Computed values

Ge2SeS (P21/m) by HSE => electron complexity factor (HSE06) 10.3, smallest principal electron effective mass (HSE06) 0.36 m_e, maximum eigenvalue of the electron effective mass tensor at the HSE06 level 0.68 m_e, smallest HSE06 direct gap between the first and second conduction bands near the band edge 0.00 eV, assured HSE06 conduction-band complexity factor 4.9, assured electron DOS mass mde calculated with the HSE06 hybrid functional 1.08 m_e
Li2C2O4 (P21/c) by r²SCAN => ΔHf -1.7 eV atom⁻¹; vs experiment: formation enthalpy = -1375 kJ/mol, or -1.782 eV/atom (powder, 298.15 K, solution calorimetry)
chalcopyrite MgSiAs2 (I-42d) by r²SCAN => computed band-gap energy 1.5 eV; vs experiment: band gap = 1.83 eV
calcium telluride (CaTe) (#194) by HSE06 with spin-orbit coupling where it matters, at 300 K => electron density-of-states effective mass (HSE06) 1.11 m_e
Ir₂Zr₂GeTe (#115) by GGA-PBEsol => bulk elastic modulus 163 GPa
HgCd3Sb3As2P3 (P21), (001) surface by r²SCAN => γ_surf 0.2 J m-2
Cu2HgSiTe4 (I-4), temperature: 600, bands: hse06, carriers: electrons, doping: 19 by phonons at Γ and the response to a field (r2SCAN) => AMSET input static dielectric constant ε0 16.6, effective polar optical phonon energy ħω_po 11 meV
Y₄Si₁₂O₅ (#164) by HSE => computed band-gap energy 1.3 eV
Zr₂Sc₃N₅ (#12), spin-orbit: if heavy by r²SCAN => phonon-limited resistivity at room temperature along the most conductive direction (r2SCAN, with any spin-orbit correction) 11.81 uOhm cm, ρ_max/ρ_min over directions (r2SCAN, SOC-corrected where applicable) 1.08, electron-phonon resistivity at 77 K in the Ziman approximation 0.53 uOhm cm, temperature coefficient of the phonon-limited resistivity at room temperature (r2SCAN, with any spin-orbit correction) 0.499 % per K, Drude relaxation time at room temperature (r2SCAN, with any spin-orbit correction) 11.7 fs, plasma energy ħω_p calculated with r2SCAN, including any SOC shift 5.82 eV
Ge31Si (R-3m) by HSE => computed band-gap energy 0.8 eV
NiCoZr₂GeSb (#160) by r²SCAN => computed min. direct gap 1.14 eV
Zr₂S₃ (#166) by r2SCAN+rVV10 => total magnetic moment per atom 0.0 μB per atom
BeTiB₂O₆ (#148) by r²SCAN => rigidity modulus 93 GPa, modulus of elasticity in tension 240 GPa
CuPbOSe (#129) by r²SCAN => minimum principal-axis plasma energy ħω_p,min 1.30 eV, intermediate principal plasma energy normalized to the largest 1, solar absorptance of a flat surface 67 %, daylight transmittance at a film thickness of 200 nm 7 %, LSPR quality factor −ε′/ε″ (λ = 555 nm) 0.00, reflectance R at λ = 555 nm 14 %
Al₃InSb₄ (#156), carriers: holes by PBEsol, with HSE06's band energies => full-matrix-element hole mobility along the axis where it is largest 880 cm² V⁻¹ s⁻¹, μh ⊥ c (tetragonal, trigonal or hexagonal) 880 cm² V⁻¹ s⁻¹, hole mobility μh along the tetragonal, trigonal or hexagonal c axis 63 cm² V⁻¹ s⁻¹, p-type weighted mobility μp(md*/m0)^(3/2) 130 cm² V⁻¹ s⁻¹, hole momentum relaxation time 97 fs, p-type Seebeck coefficient magnitude predicted by that model for 10¹⁸ carriers/cm³ 310 uV/K
La3BiSe3 (Pm-3m) by HSE => computed min. direct gap 0.86 eV, computed Eg (with SOC) 0.35 eV